{"compound": "WC-type molybdenum mononitride", "system": "shear strain of +1.5% between the [11̄00] and [112̄0] directions", "method": "r2SCAN", "remark": "without LO-TO splitting", "top optical phonon [cm⁻¹]": 507}
{"compound": "BeZn5S6", "space_group": "P3m1", "method": "PBEsol", "remark": "without LO-TO splitting", "top optical phonon [cm⁻¹]": 585}
{"compound": "TiCsFrCl₆", "space_group": "F4̄3m", "method": "HSE06", "remark": "without LO-TO splitting", "top optical phonon [cm⁻¹]": 327}
{"compound": "HfCo2B2", "space_group": "I4/mmm", "method": "BEEF-vdW", "remark": "without LO-TO splitting", "top optical phonon [cm⁻¹]": 563}
{"compound": "PbRb₂Sb₂", "space_group": "Ibam", "method": "PBEsol", "remark": "without LO-TO splitting", "top optical phonon [cm⁻¹]": 149}
{"compound": "H₄PbNCl₃", "space_group": "R3", "system": "shear strain of +2.25% between the [11̄00] and [0001] directions", "method": "PBEsol", "remark": "without LO-TO splitting", "top optical phonon [cm⁻¹]": 3285}
{"compound": "SnZrYC", "space_group": "P6̄m2", "method": "PET-OMAD-S (machine-learned potential)", "remark": "without LO-TO splitting", "top optical phonon [cm⁻¹]": 475}
{"compound": "titanium nitride bromide", "space_group": "R3̄m", "method": "HSE06+D3(BJ)", "remark": "without LO-TO splitting", "top optical phonon [cm⁻¹]": 682}
{"compound": "Li₃PSe₃S", "space_group": "Cm", "method": "r2SCAN", "remark": "without LO-TO splitting", "top optical phonon [cm⁻¹]": 512}
{"compound": "ZnPb₂Cd₂Se₅", "space_group": "R3m", "method": "PBEsol", "remark": "without LO-TO splitting", "top optical phonon [cm⁻¹]": 205}
{"compound": "silicon", "space_group": "C2/m", "system": "under 0.5 GPa", "lab value": "Si (Fd-3m) at ambient pressure: highest zone-centre phonon 523 cm⁻¹ (298 K, Raman scattering)", "method": "PBEsol", "remark": "without LO-TO splitting", "top optical phonon [cm⁻¹]": 536}
{"compound": "LuAcTe₃", "space_group": "Cmcm", "method": "HISS", "remark": "without LO-TO splitting", "top optical phonon [cm⁻¹]": 165}
{"compound": "sulfur(IV) oxide", "space_group": "P2₁2₁2₁", "system": "shear strain of +4.5% between the [001] and [010] directions", "lab value": "unstrained SO2 (Aea2): highest zone-centre phonon 1322 cm⁻¹ (infrared absorption)", "method": "rVV10", "remark": "without LO-TO splitting", "top optical phonon [cm⁻¹]": 1237}
{"compound": "TlKRb₂Cl₄", "space_group": "P2/m", "method": "LDA", "remark": "without LO-TO splitting", "top optical phonon [cm⁻¹]": 163}
{"compound": "Al₂In₂PAs₃", "space_group": "R3m", "method": "r2SCAN", "remark": "without LO-TO splitting", "top optical phonon [cm⁻¹]": 373}
{"compound": "CdPb₂SSe₂", "space_group": "Imm2", "method": "r2SCAN", "remark": "without LO-TO splitting", "top optical phonon [cm⁻¹]": 190}